First-principles data

Task: estimate the PBE+D3(BJ) result for a nanosheet of ordered MgI₁.₂₅Br₀.₇₅ [Cm, no. 8] (2 monolayers).
Answer: electron affinity χ 2.7 eV

Q: What does DFT-PBEsol give for a copper-on-cadmium substitution (site 2 of 2) in MgCd₂HgTe₄ [Cm, no. 8] (12.5% Cu-doped)?
A: The unit-cell parameter a is 16.93 Å, the cell parameter along the b axis is 4.542 Å, the c-axis lattice parameter is 7.850 Å, the ⟨dNN⟩ (dopant site, 4-fold coordination) is 2.582 Å and the ΔV/V (per-atom volumes) is -2.256 %.

Task: estimate the DFT-r2SCAN result for a neutral platinum monovacancy in B20 AlPt (supercell of 32 atoms) (remark: doubtful).
Answer: DOS within ~0.4 eV of EF 0.187 states/eV per atom

Task: estimate the WC result for the FeCoNi(100) surface [I4mm, no. 107] (6.1 Å thick layer) (remark: doubtful: it includes the strain energy of another functional's geometry).
Answer: surface energy σ 3.1 J m⁻²

Task: estimate the vdW-DF2 result for a neutral potassium monovacancy in ordered Cs₀.₅K₀.₅F [P4/mmm, no. 123] (supercell of 32 atoms).
Answer: cell spin magnetic moment 1 μB and largest atomic spin magnetic moment 0.084 μB

Task: estimate the DFT-r2SCAN result for the B1 hafnium carbide(001) surface (11.6 Å thick layer).
Answer: DOS within ~0.2 eV of EF 0.127 states/eV per atom

Task: estimate the PBE+rVV10L result for a selenium-on-sulfur substitution (next to 1 Sn and 2 Zr) in ZrSnS₄ [Imma, no. 74] (substitution level 1/16) (remark: doubtful: it includes the strain energy of another functional's geometry).
Answer: energy of substitution 0.3 eV

Task: estimate the DFT-r2SCAN result for the cubic vanadium carbide(001) surface (18.5 Å thick layer) (remark: doubtful: it includes the strain energy of another functional's geometry).
Answer: surface energy σ 1.3 J m⁻²
Experiment gives VC (Fm-3m) a mean surface energy of 1.35 J/m².

Q: What does PBE+D3(BJ) give for a nanosheet of MnBi₂Se₂Te₂ [R3m, no. 160] (2 monolayers) (remark: doubtful)?
A: The ionization potential is 5.2 eV.

Q: What does DFT (LDA) give for the (100) surface of Ag2CuSn [Pmn21] (6.9 Å film)?
A: The DOS within ~0.2 eV of EF is 0.333 states/eV per atom.

Task: estimate the DFT-PBEsol result for Al₅AsSbP₃ [Pm, no. 6].
Answer: harmonic mean of the directional hole effective masses 0.334 m_0 and ΔE_mix vs. R3m Al₅AsSb₄ and R3m Al₅AsP₄ 30.36 meV/atom

Q: What does optB86b-vdW give for the HfTa₂Ge₂Si₄(001) surface [C222, no. 21] (13.4 Å thick layer) (remark: doubtful: it includes the strain energy of another functional's geometry)?
A: The surface energy σ is 2.7 J m⁻².

Task: estimate the HSE06@PBE result for a (001) slab of indium(III) oxide (In₂O₃) [C2/c, no. 15] (7.9 Å thick layer).
Answer: theoretical energy gap 2.8 eV
Experimentally, bulk In2O3 (Ia-3) has a band gap of 2.7 eV (300 K, indirect).

Q: What does DFT-PBE give for FePd₃ [Pmmm, no. 47]?
A: The bulk modulus B is 168 GPa.
As measured, FePd3 (atomically ordered cubic (Cu3Au type), Pm-3m) has a bulk modulus of 188 GPa (single crystal, high-pressure single-crystal neutron diffraction).

Task: estimate the DFT-r2SCAN result for a neutral nitrogen self-interstitial in MgHf₂N₃I [P4/mmm, no. 123] (supercell of 28 atoms).
Answer: DOS within ~0.4 eV of EF 0.122 states/eV per atom

Q: What does r²SCAN+rVV10 give for the (100) surface of rutile VO2 [P42/mnm] (4.5 Å film)?
A: The DOS within ~0.2 eV of EF is 0.334 states/eV per atom and the DOS spin polarization near EF is 100 %.